Calculated properties

Na2SrAl4Si4O16(112) (space group Iba2, orthorhombic)
functional: r2SCAN
remark: may be polar
surface energy γ: 1.42 J/m^2

Ni2O3 (space group R-3c), (01-12) surface
functional: r2SCAN
ΔE_H2O* (r2SCAN): -0.95 eV
ΔE_NH3* (r2SCAN): -1.25 eV
H2O adsorption energy minus NH3 adsorption energy with the r2SCAN meta-GGA functional: 0.304 eV

Ag4Sn (space group I4/m, tetragonal)
functional: r²SCAN+rVV10
computed VBM–CBM gap: 0.00 eV

Mn2FePb3(010) (space group Cmmm, orthorhombic)
functional: r2SCAN
WF: 4.07 eV

Sm2GaTe (space group R-3m, rhombohedral), neutral gallium vacancy (VGa)
functional: r2SCAN
remark: 4f moments left out
change in total supercell magnetisation on introducing a vacancy: 0.00 μB

K2Zn4Mn2Si4O15 (space group Imm2, orthorhombic)
functional: HSE06
formation energy per atom: -2.31 eV/atom

sinoite (disilicon dinitride oxide), silver interstitial defect (Ag_i)
functional: r²SCAN, against HSE06's band edges
depth of the donor charge transition level from the CBM: 1.66 eV
depth ΔE of the deepest defect level from the closer of Ec and Ev: 1.66 eV
acceptor energy level EA measured from the top of the valence band: 4.95 eV

MgZr6N(111) (space group P-1, triclinic)
functional: r2SCAN
surface energy γ: 1.59 J/m^2

Ca2Sb2S5 (space group P2_1/c, monoclinic)
functional: r²SCAN+rVV10
density: 3.56 g/cc
E_hull (compound itself excluded from the hull): 1 meV/atom
cohesion energy: 4.10 eV/atom
expt.: density = 3.52 g/cm³ (X-ray density, X-ray diffraction)

Ba7TiO2(O2)7(11-1) (space group Cm, monoclinic)
functional: PBEsol
surface energy γ: 0.44 J/m^2

ordered Y2Hf0.25Ti0.75SnO7 (space group P2/m, monoclinic)
functional: r²SCANh
computed Eg (with SOC): 4.34 eV
density: 6.00 g/cc
E_hull (compound itself excluded from the hull): 13 meV/atom

Bi24WSb7Te48 (space group Cm, monoclinic)
functional: r²SCAN+rVV10
remark: the magnetic order is undecided
net magnetic moment μ: 0.04 μB/atom

LaTmO3 (space group Pnma), (001) surface
functional: r2SCAN
surface energy γ: 1.26 J/m^2

HgBeSe2 (space group I-42d), neutral Se vacancy
functional: r²SCANh
change in total supercell magnetisation on introducing a vacancy: 0.00 μB

Ir4CuB3 (space group Pmmm, orthorhombic)
functional: r2SCAN
volume per atom: 11.3 Å^3/atom

CeRu4Sb12 (space group Im-3), U: 5, valence: 3
functional: r²SCAN+U, with Ce³⁺ and U = 5 eV
highest filled 4f level in r2SCAN+U: -3.9 eV
position of the lowest unoccupied 4f level (r2SCAN+U): 2.0 eV

CdMn7O12 (space group Im-3), (310) surface
functional: r2SCAN
surface energy γ: 1.16 J/m^2

Sr24NbV15O64 (space group R3m, rhombohedral)
functional: HSE06
computed Eg (with SOC): 5.28 eV

La2Th2Ir6O19 (space group C2)
functional: r2SCAN
density: 10.15 g/cc
E_hull (compound itself excluded from the hull): 99 meV/atom
cohesion energy: 6.02 eV/atom
electronic density of states at the Fermi level N(EF): 0.28 per eV per atom

Tl4ZrS4 (space group P-1, triclinic)
functional: HSE06
computed VBM–CBM gap: 2.08 eV

Zr4N3(201) (space group C2/m, monoclinic)
functional: r2SCAN
surface energy γ: 1.92 J/m^2

ordered Sc0.5Al0.5N (space group Pna2_1, orthorhombic)
functional: r2SCAN
density: 3.42 g/cc
E_hull (compound itself excluded from the hull): 177 meV/atom
cohesion energy: 6.03 eV/atom

ordered MgTe0.8Se0.2 (space group P3m1, trigonal)
functional: HSE06
computed smallest direct gap: 2.71 eV
computed Eg (with SOC): 2.42 eV

La4Pt2Bi (space group Cmcm, orthorhombic)
functional: r2SCAN
modulus of rigidity: 18 GPa
modulus of elasticity in tension: 48 GPa

Cu8Ge3 (space group P2_1/m, monoclinic)
functional: r²SCAN+rVV10
formation energy per atom: 0.03 eV/atom

Mn2Sb3O6Br (space group P2/c, monoclinic)
functional: r²SCAN+U+rVV10
formation energy per atom: -1.62 eV/atom

Rh3Si7 (space group Im-3m), (111) surface
functional: r2SCAN
WF: 4.84 eV

TiGeTe4 (space group P2/m)
functional: r²SCAN+rVV10
net magnetic moment μ: 0.00 μB/atom

C40 niobium disilicide
functional: r²SCAN+rVV10
density: 5.69 g/cc
E_hull (compound itself excluded from the hull): -144 meV/atom
cohesion energy: 6.03 eV/atom
electronic density of states at the Fermi level N(EF): 0.34 per eV per atom
expt.: density = 5.7 g/cm³ (X-ray)

Tl2Cd5Se8 (space group I-4m2, tetragonal)
functional: r²SCAN+rVV10
modulus of rigidity: 14 GPa
modulus of elasticity in tension: 38 GPa

beta-Gd2B4O9
functional: an estimate of Ce³⁺'s light (PBEsol ΔSCF and a learned potential's force constants, scaled to measurement)
estimated Ce³⁺ 5d→4f emission energy: 3.81 eV

pyrite-type palladium diselenide
functional: r2SCAN
net magnetic moment μ: 0.00 μB/atom